Calculations on In2GaAlTe4 in C2, no. 5 with r²SCAN+rVV10 yield a calculated electronic band gap of 0.53 eV.

Calculations on LiCa4Ag3 in Pmm2 with DFT-r2SCAN yield a L* value of 89, a CIE a* of 1, a CIE 1976 b* coordinate of 4 and a CIELAB chroma C* of 4.

With r²SCAN+rVV10, we obtain for TaOI2 in C2/m, no. 12 a hole effective mass along c of 0.82 m_0, a hole effective mass along a* of 2.5 m_0 and a b-axis hole effective mass of 22 m_0.

Calculations on Sn5SeS4 in I4/mmm, no. 139 with DFT-HSE06 yield a calculated band gap with SOC of 0.15 eV. Experiment gives SnS0.8Se0.2 (alloy, orthorhombic, Pnma) a smallest direct gap of 1.2 eV (film, UV-Vis transmission).